[GGA-PBEsol] SiGeS2Se2 (P1): maximum zone-centre phonon frequency ω_max of the modelled cell = 519.7 cm-1, mixing energy relative to GeSSe and SiSSe in the Cc structure = -4.617 meV/atom
[r²SCAN] CuAl2-type Ta2Ni: DOS near E_F (about ±0.2 eV) = 0.873 states/eV per atom, free-carrier plasma energy averaged over all directions = 3.972 eV, Drude plasma frequency for light polarized in the basal plane = 3.746 eV, c-axis Drude plasma frequency = 4.390 eV, product of resistivity and electron mean free path, averaged over directions = 11.04 10⁻¹⁶ Ω m², in-plane ρλ product = 12.39 10⁻¹⁶ Ω m²
[r²SCAN] BeCdO2 (I-42d), at 3 GPa: volume = 10.1 Å3/atom
[r²SCAN] MgS (R3m): volume = 22.7 Å3/atom [experiment: MgS (Fm-3m): volume 17.61 Å³/atom (diffraction)]